DFT results

Compound  Symmetry  Case  Functional  Remark  Calculated band gap [eV]  experiment
Te  Pm-3m  3 GPa  GW (G0W0 from PBEsol)  -  0.00  Te (P3121) at ambient pressure: band gap 0.34 eV (crystalline Te)
TaSi5C6  P-4m2  -  DFT (LDA)  -  0.00  -
MnNa₂Se₄Si  P-4  +0.5% biaxial strain parallel to (100)  PBEsol+DMFT  -  2.40  -
CoNi₂PtSi₄  I4mm  -  DFT-r2SCAN  -  0.00  -
FeCuGa2  P4/mmm  +2.4% uniaxial strain along [001], other dimensions held  DFT-PBEsol  -  0.00  -
Pt₂S₃Se₃Sn  Cm  -  DFT (LDA)  doubtful: the gap is so narrow that the bands may be crossed or inverted  0.11  -
F₃Ga₄N₃  Cm  -  DFT-r2SCAN  -  0.93  -
foordite (Nb₂O₆Sn)  -  (001) plane strained biaxially by +4.5%, remaining dimensions unchanged  DFT-HSE06  -  2.88  unstrained Nb2O6Sn (C2/c): band gap 2.4 eV
C₂₂H₁₆N₂  P2₁/c  1 GPa  DD-r2SCANH  -  3.56  -
AgNb₂Te₄  P3m1  -  LAK  -  0.00  -
La4Sc4Ge4CN  Cmmm  +2.4% uniaxial strain along [100]  DFT-r2SCAN  -  0.00  -
HfS₂Se₂Ta  C2/m  -  TM  -  0.00  -
2H delafossite AgAlO₂  -  -  DFT (LDA)  -  1.54  AgAlO2 (orthorhombic β, Pna21): band gap 2.95 eV
Pt₄Ru₅  I4/mmm  +2% [110] uniaxial strain  DFT-PBEsol  -  0.00  -
Ga₃Te₄  C2/m  -  SCAN  -  0.00  -
FeMoO₆Te  P2₁2₁2  -  evGW@r2SCAN  not the ground state  1.86  -
CuLi₂PS₄  I-42m  -  SOGGA11  -  1.73  -
Hf₂Ni₁₂Si₇  P-3  -  DFT-r2SCAN  -  0.00  -
Hf₄S₃Se₇Sn  P3m1  -  rev-vdW-DF2  -  0.16  -
FeMn₂Ni₈Pt  Cm  -1.6% biaxial strain parallel to (100)  DFT-PBEsol  -  0.00  -
BiIrSbZr₆  P-62c  -  DFT-r2SCAN  -  0.00  -
CoRh₄Si₂  R-3m  up-up-down spin configuration  r2SCAN+SOC  -  0.00  -
Se  C2/c  +1% biaxial strain parallel to (001)  HSE06+D3(BJ)  -  1.78  unstrained Se (hexagonal tellurium structure): band gap 1.8 eV (298 K)
orthorhombic CsPbBr3  Pnma  -  SOGGA11-X  -  5.28  -